DFT results

Sc2AlGa3N6 in Cm, at 3 GPa | PBE | cell volume per atom 10 Å³/atom
L10 NiZn in No. 123, uniaxially strained by -0.5% along [110] | optB88-vdW | cell volume per atom 12 Å³/atom; vs experimental value: unstrained NiZn (P4/mmm): volume = 12.19 Å³/atom (diffraction)
ordered W<sub>0.5</sub>Mo<sub>0.5</sub>S<sub>1.75</sub>Se<sub>0.25</sub> in No. 156 | GFN1-xTB (tight binding) | cell volume per atom 17 Å³/atom
ordered In<sub>0.75</sub>Ga<sub>0.25</sub>P in No. 8, (001) in-plane biaxial strain of +1.5% | PBE | cell volume per atom 25 Å³/atom
ordered PbS<sub>0.8</sub>Se<sub>0.2</sub> in No. 139, at p = 3 GPa | LDA | cell volume per atom 24 Å³/atom
CoAsO3 in R3c, +3% biaxial strain in the (0001) plane | MACE-MPA-0 (machine-learned potential) (remark: doubtful: it relaxed to a cell whose proportions differ from the given one's by over 8%) | cell volume per atom 15 Å³/atom
ordered NiGe<sub>0.5</sub>Si<sub>0.5</sub> in No. 26, (001) in-plane biaxial strain of +3% | SevenNet-l3i5 (machine-learned potential) | cell volume per atom 13 Å³/atom
CoCu in No. 187, uniaxially strained by +2% along [11-20] | LDA | cell volume per atom 11 Å³/atom
TiS in P63/mmc, +1% uniaxial strain along [0001] | LDA | cell volume per atom 14 Å³/atom; vs experimental value: unstrained TiS (P63/mmc): volume = 15.18 Å³/atom (diffraction)
Li<sub>2</sub>PdP<sub>2</sub>O<sub>7</sub> in No. 74 | PBE | cell volume per atom 13 Å³/atom; vs experimental value: volume = 11.42 Å³/atom (diffraction)
Nb2O5 in Pmm2 | PBEsol | cell volume per atom 12 Å³/atom; vs experimental value: Nb2O5 (C2/c): volume = 11.91 Å³/atom (diffraction)
Ge4SnSe5 in R-3m | MACE-MPA-0 (machine-learned potential) | cell volume per atom 24 Å³/atom
In3P2As in Cc | PBEsol | cell volume per atom 26 Å³/atom
Zn<sub>2</sub>NCl in No. 156 | SevenNet-0+D3(BJ) (machine-learned potential) | cell volume per atom 17 Å³/atom
Ru<sub>2</sub>IrNi in No. 156 | PBE | cell volume per atom 13 Å³/atom
Cs<sub>3</sub>CoBr<sub>5</sub> in No. 140, (001) in-plane biaxial strain of -1% | PBE | cell volume per atom 41 Å³/atom; vs experimental value: unstrained Cs3CoBr5 (I4/mcm): volume = 37.39 Å³/atom (diffraction)
rock-salt KI | PBE | cell volume per atom 46 Å³/atom; vs experimental value: volume = 44.09 Å³/atom (diffraction)
Cs<sub>2</sub>PbO<sub>3</sub> in No. 63, (001) in-plane biaxial strain of +1% | MACE-MPA-0+D3(BJ) (machine-learned potential) | cell volume per atom 23 Å³/atom
ordered Ga<sub>0.25</sub>In<sub>0.75</sub>Sb in No. 38 | r2SCAN | cell volume per atom 34 Å³/atom
Ba2LaRuO6 in P-1, +2% uniaxial strain along [100] | SevenNet-0 (machine-learned potential) (remark: doubtful) | cell volume per atom 16 Å³/atom; vs experimental value: unstrained Ba2LaRuO6 (P-1): volume = 15.59 Å³/atom (diffraction)
HgBiO<sub>2</sub> in No. 12 | PBE+D3(BJ) | cell volume per atom 19 Å³/atom
ordered Si<sub>0.5</sub>Ge<sub>0.5</sub> in No. 194 | PBE | cell volume per atom 18 Å³/atom
IrNi<sub>7</sub>Si<sub>8</sub> in No. 8, at p = 6 GPa | PET-OMat-S (machine-learned potential) (remark: doubtful: it relaxed to a cell whose proportions differ from the given one's by over 8%) | cell volume per atom 12 Å³/atom
Tm2NiAl12 in P4/nbm | PBE | cell volume per atom 18 Å³/atom